First-principles data

Task: estimate the WC result for SnSiGe2 in P3m1 (at a pressure of 4.5 GPa).
Answer: density of states within about 0.2 eV of the Fermi level 0.112 states/eV per atom

Q: What does MS1 give for SnCo2Sc in Fm-3m (under biaxial strain of +3% in the (001) plane)?
A: The net magnetic moment is 0.5 μB per atom.
As measured, unstrained SnCo2Sc (Fm-3m) has a saturation moment per atom of 0.255 μB (at 4.2 or 5 K).

Task: estimate the PBEsol result for IrMnTe in F-43m.
Answer: volume 19 Å³ per atom

Q: What does r2SCAN give for rock salt silver chloride?
A: The volume is 21 Å³ per atom.
Experimentally, it has a volume of 21.33 Å³/atom (diffraction).

Task: estimate the PBEsol result for NbCo2Zn in Fm-3m (+2.4% biaxial strain in the (001) plane).
Answer: lowest optical phonon at the zone centre (negative if imaginary) 188.8 cm⁻¹

Task: estimate the MACE-MPA-0 (machine-learned potential) result for Cu2Ir in P-62m.
Answer: volume 13 Å³ per atom

Q: What does PBEsol give for La2AsSe in R-3m (remark: without LO-TO splitting)?
A: The highest zone-center phonon frequency is 181 cm⁻¹.

Task: estimate the r2SCAN result for AuInI2 in C2/m.
Answer: mean electron effective mass 0.42 electron masses